Computed values

## NaLiCdO2 in C2/m
GGA-PBEsol results
cell volume per atom: 12.9 Å^3/atom

## IrNiCu2 in P4mm
HSE results
cell volume per atom: 12.2 Å^3/atom

## Hf5Cr in P4/mmm
r²SCAN results
cell volume per atom: 20.8 Å^3/atom

## LaSF in P6_3/mmc
GGA-PBEsol results
cell volume per atom: 18.9 Å^3/atom
experiment: LaSF (P4/nmm): volume 18.96 Å³/atom (diffraction)

## BaSrSeSO8 in P3m1, -0.5% biaxial strain in the (10-10) plane
GGA-PBEsol results
cell volume per atom: 17.5 Å^3/atom

## orthorhombic ZnGeN2, -2% uniaxial strain along [100]
r²SCAN results
cell volume per atom: 11.2 Å^3/atom
experiment: unstrained ZnGeN2 (Pna21): volume 11.40 Å³/atom (diffraction)

## Hf3Si2 in P4/mbm, -1% biaxial strain in the (001) plane
r²SCAN results
cell volume per atom: 17.7 Å^3/atom

## Ti4Zn in I4/mmm
optPBE-vdW results
cell volume per atom: 16.7 Å^3/atom

## HfIr2Ga in I4/mmm
GGA-PBEsol results
cell volume per atom: 15.4 Å^3/atom

## La2Ru2Zn in Immm
r2SCAN-L results
cell volume per atom: 21.7 Å^3/atom

## Y2Ni2Te in P-6m2
PET-OMat-S (machine-learned potential) results
cell volume per atom: 22.3 Å^3/atom

## Sc2SSe2 in Immm, at 3 GPa
mBEEF results
cell volume per atom: 22.6 Å^3/atom

## spinel CdAl2O4
PBEsol+D4 results
cell volume per atom: 10.4 Å^3/atom

## Rh2Sn3Pb in Fmm2, at 12 GPa
PET-MAD-S 1.6 (machine-learned potential) results
cell volume per atom: 18.5 Å^3/atom

## MgBe2N2 in P-3m1
PET-OMAD-S (machine-learned potential) results
cell volume per atom: 7.6 Å^3/atom
experiment: volume 7.70 Å³/atom (diffraction)

## W2Ru2CN in Pm
r2SCAN+SOC results
cell volume per atom: 11.6 Å^3/atom

## Sc2RuPt in P4/mmm, +2% biaxial strain in the (100) plane
SOGGA results
cell volume per atom: 16.8 Å^3/atom

## HfTi2Fe in Immm
GGA-PBEsol results
cell volume per atom: 15.6 Å^3/atom

## Zr4CuGa in I422
SG4 results
cell volume per atom: 19.1 Å^3/atom

## ZrTiS4 in Imma
DFT-LDA results
cell volume per atom: 19.8 Å^3/atom

## BeSe2 in C2/m
r²SCAN results
remark: doubtful
cell volume per atom: 19.1 Å^3/atom

## Ca4Mg2BiAsSb2 in Pm
r²SCAN results
cell volume per atom: 29.0 Å^3/atom

## ZrTa2Ti3 in P4/mmm
rev-vdW-DF2 results
cell volume per atom: 18.3 Å^3/atom

## ScNb3Zr2 in P-62m
r²SCAN results
cell volume per atom: 20.7 Å^3/atom

## K2Pb2S3 in C2/m
LC-ωPBE results
cell volume per atom: 32.3 Å^3/atom

## Ag2HgSnS3Te in Cm
r2SCAN50 results
cell volume per atom: 26.4 Å^3/atom

## BeO2 in Pa-3
DFT-LDA results
cell volume per atom: 6.3 Å^3/atom

## Au2In in I4/mmm
DFT-LDA results
cell volume per atom: 18.1 Å^3/atom

## CdHgTe2 in P-4m2, 4 + 4 superlattice
Stillinger-Weber (force field) results
cell volume per atom: 33.8 Å^3/atom

## Pt3Ag2Cu in P-3m1
WC results
cell volume per atom: 15.0 Å^3/atom

## InAl3N2As2 in P3m1
rMS-RPBEl results
cell volume per atom: 17.8 Å^3/atom

## MgGeO3 ilmenite, -3% biaxial strain in the (10-10) plane
rigid-ion Morse (force field) results
cell volume per atom: 9.5 Å^3/atom
experiment: unstrained MgGeO3 (R-3): volume 9.67 Å³/atom (diffraction)